Measurements on P (Cmce) find a volume of 19.03 Å³/atom (293 K, diffraction). We ran r2SCAN+D4 on P (P2/m) and found that its mean atomic volume is 20.1 Å^3/atom.
We ran GGA-PBEsol on Al4GeO8 (C2/m) and found that its transverse wave speed cT in a polycrystalline solid is 5.010 km/s and its Debye temperature from elastic wave velocities is 771.1 K.
We ran PET-OMAD-S (machine-learned potential) on Ti2MoAl2 (Amm2) and found that its formation energy is -0.22 eV/atom.
When In2Ga3AsBi4 (R3m) is calculated with PET-OMat-S+D3(BJ) (machine-learned potential), the C44 is 15.52 GPa, the Poisson's ratio (Voigt–Reuss–Hill average) is 0.314, the polycrystalline longitudinal sound velocity is 3.043 km/s, the transverse wave speed cT in a polycrystalline solid is 1.584 km/s and the Debye temperature from elastic wave velocities is 164.9 K.
We ran GGA-PBEsol on Sn2SiN4 (P21/m) (remark: doubtful) and found that its average high-frequency dielectric constant is 5.704 and its mean long-wavelength refractive index is 2.388.
When Zn2Ge2P3Sb (C2) is calculated with GGA-PBEsol, the lowest Γ-point phonon frequency excluding acoustic modes (imaginary reported as negative) is 73.67 1/cm.
When ZrSnPt3Se10 (P3m1) is calculated with rVV10, the formation energy is -0.53 eV/atom.
We ran r2SCAN+D3(BJ) on GeGaSbSe (P3m1) and found that its a-axis lattice constant is 3.955 Å, its c is 8.047 Å, its crystal density is 5.226 g/cm3, its average nearest-neighbor distance is 2.488 Å and its average distance between Se and its 3 nearest neighbours is 2.510 Å.
When HgGa4Sb4Te (R3m) is calculated with HSE, the mean atomic volume is 30.1 Å^3/atom.
When Ba4Mg2PdAuSn4 (Imm2) is calculated with GGA-PBEsol, the lowest Γ-point phonon frequency excluding acoustic modes (imaginary reported as negative) is 34.87 1/cm.
When La3Al (I4/mmm) is calculated with BEEF-vdW, the density of states within about 0.2 eV of the Fermi energy is 1.446 states/eV per atom and the average Fermi velocity is 3.228 10⁵ m/s.
When Al2GeTe (I-42d) is calculated with PET-OMAD-S (machine-learned potential), the lowest Γ-point phonon frequency excluding acoustic modes (imaginary reported as negative) is 65.40 1/cm, the directionally averaged lattice thermal conductivity κL at 300 K is 17.61 W/(m·K), the 300 K lattice thermal conductivity (LTC) transverse to the c axis is 18.22 W/(m·K), the lattice thermal conductivity κL along c at 300 K is 16.37 W/(m·K) and the orientation-averaged phonon thermal conductivity at 300 K for isotopically pure material is 18.33 W/(m·K).
When unstrained PtO2 (α, P-3m1) is measured, the highest zone-centre phonon is 560 cm⁻¹ (Eg, highest of Raman-active modes only, Raman scattering). When PtO2 (P63mc) (+1% biaxial strain in the (0001) plane) is calculated with r2SCAN+D3(BJ) (remark: without LO-TO splitting), the highest phonon wavenumber at q = 0 (without LO–TO splitting) is 589 1/cm.
We ran HSE on SrSnSSe (P4/mmm) and found that its calculated band gap is 0.41 eV.
We ran r2SCAN+D3(BJ) on SiH3Br (Cmc21) (at 4 GPa) and found that its calculated lowest direct bandgap is 5.011 eV.
We ran mBEEF on SrSn2Sb2 (C2/m) and found that its mean atomic volume is 32.4 Å^3/atom.
When Sc2Te3 (R-3c) is calculated with r²SCAN, the lowest Γ-point phonon frequency excluding acoustic modes (imaginary reported as negative) is 59.58 1/cm, the directionally averaged lattice thermal conductivity κL at 300 K is 3.879 W/(m·K), the 300 K lattice thermal conductivity (LTC) transverse to the c axis is 3.221 W/(m·K), the lattice thermal conductivity κL along c at 300 K is 5.194 W/(m·K) and the orientation-averaged phonon thermal conductivity at 300 K for isotopically pure material is 3.949 W/(m·K).
We ran r²SCAN on MgScNi (I4mm) and found that its density of states within about 0.2 eV of the Fermi energy is 0.574 states/eV per atom, its average Fermi velocity is 4.771 10⁵ m/s, its intraband plasma frequency ωp (isotropic average) is 4.695 eV, its in-plane Drude plasma frequency is 4.533 eV, its c-axis Drude plasma frequency is 5.003 eV and its product of resistivity and electron mean free path, averaged over directions is 12.69 10⁻¹⁶ Ω m².
When Rb4HClBr2 (P2/m) is calculated with HSE, the Debye temperature from elastic wave velocities is 151.9 K.
We ran TASK on ordered Sc0.25In0.25Ga0.5N (C2/m) and found that its calculated lowest direct bandgap is 2.933 eV.
We ran SevenNet-l3i5 (machine-learned potential) on RbAuS2 (P4/mbm) and found that its bulk modulus is 22 GPa.
We ran TASK on SrSn2Se3 (P-3m1) and found that its hole eff. mass (directional harmonic avg.) is 0.209 m₀.
When CaMgAgAuCd (C2221) (on the lattice of CaMgAgAuZn) is calculated with PET-OMAD-S (machine-learned potential), the lowest Γ-point phonon frequency excluding acoustic modes (imaginary reported as negative) is 16.35 1/cm.
We ran TASK on B6P2AsSb3 (P3m1) and found that its hole eff. mass (directional harmonic avg.) is 0.225 m₀.
When ordered Sn0.125Ge0.75Si0.125 (I-4) (+1% biaxial strain in the (001) plane) is calculated with GFN1-xTB (tight binding) (remark: without LO-TO splitting), the highest phonon wavenumber at q = 0 (without LO–TO splitting) is 300 1/cm.
When SrAuSb (P-6m2) (+0.8% uniaxial strain along [11-20]) is calculated with r²SCAN, the c is 13.27 Å, the crystal density is 7.911 g/cm3, the average nearest-neighbor distance is 2.970 Å, the smallest first-neighbour distance of gold is 2.721 Å, the distance from Au to its farthest first-shell neighbor is 2.729 Å and the mean transverse normal strain is -0.230 %.
We ran HSE on Sn4CGe3 (Amm2) and found that its formation energy is 0.57 eV/atom.
When unstrained GaAs (F-43m) is measured, the volume is 22.59 Å³/atom (diffraction). We ran GFN1-xTB (tight binding) on cubic GaAs (+2.4% uniaxial strain along [111]) and found that its mean atomic volume is 24.4 Å^3/atom.
We ran LDA on AgCuHgGeS4 (I-4) and found that its formation energy is -0.36 eV/atom.
When Sc6Ga2N (Fm-3m) (+0.5% biaxial strain in the (001) plane) is calculated with r²SCAN, the crystal density is 4.137 g/cm3, the average nearest-neighbor distance is 2.371 Å, the smallest first-neighbour distance of gallium is 3.104 Å, the distance from Ga to its farthest first-shell neighbor is 3.118 Å and the perpendicular strain ε⊥ along the (001) normal is -0.428 %.
When ScGaAlN3 (I4mm) is calculated with HSE, the calculated lowest direct bandgap is 1.992 eV.
When N (P63/mmc) (at 1.5 GPa) is calculated with rev-vdW-DF2, the lowest Γ-point phonon frequency excluding acoustic modes (imaginary reported as negative) is 36.41 1/cm.